{"compound": "MgZnO2", "space_group": "R3m", "system": "-1.6% biaxial strain in the (0001) plane", "method": "DFT-PBEsol", "frequency of the lowest Γ-point optical mode (negative values denote imaginary frequencies) [cm⁻¹]": 109.3, "one-third of the trace of the high-frequency dielectric tensor": 3.827}
{"compound": "Ni₃Sn₂Bi₂", "space_group": "C2/m, No. 12", "system": "+1.5% biaxial strain parallel to (001)", "method": "DFT-PBEsol", "unit-cell edge length a [Å]": 12.60, "unit cell dimension b [Å]": 4.146, "c [Å]": 5.388, "mass per unit volume [g cm⁻³]": 10.27, "average nearest-neighbor distance ⟨dNN⟩ [Å]": 2.648, "d_min(Sn–first shell) [Å]": 2.641}
{"compound": "ScSbSeTe₂", "system": "isolated sheet, uniaxial strain of +0.5% parallel to the shortest primitive vector", "method": "DFT (LDA)", "remark": "doubtful: the k-points may have missed a band edge, or a crossing of bands", "valence band maximum below the vacuum level [eV]": 6.04}
{"compound": "Be2TaScSi2", "space_group": "P-3m1", "system": "at 4 GPa", "method": "AM05", "cell volume per atom [A^3/atom]": 13.0}
{"compound": "RuPtNi₂Si₄", "space_group": "Pm, No. 6", "method": "DFT-PBE", "d_min(Pt–first shell) [Å]": 2.385, "longest Pt bond length in the first coordination shell [Å]": 2.863}
{"compound": "MgPd₃", "space_group": "Cmmm, No. 65", "system": "-1.2% uniaxial deformation along [001]", "method": "vdW-DF-C09", "remark": "doubtful: the average over energy may be far from the value at the Fermi level itself, and can even change the other way", "DOS within ~0.2 eV of EF [states/eV per atom]": 0.672, "average electron speed at the Fermi level [10⁵ m/s]": 4.231}
{"compound": "LiInS2", "space_group": "Pna21", "method": "DFT-r2SCAN", "frequency of the lowest Γ-point optical mode (negative values denote imaginary frequencies) [cm⁻¹]": 56.46, "one-third of the trace of the high-frequency dielectric tensor": 4.584, "zero-frequency electronic refractive index (directional average)": 2.141, "measured": "refractive index 2.1288 (at 1064 nm, least principal value, 293 K)"}
{"compound": "alpha-W2C", "space_group": "P-3m1", "system": "+0.8% biaxial strain in the (0001) plane", "method": "DFT-r2SCAN", "cell volume per atom [A^3/atom]": 12.6}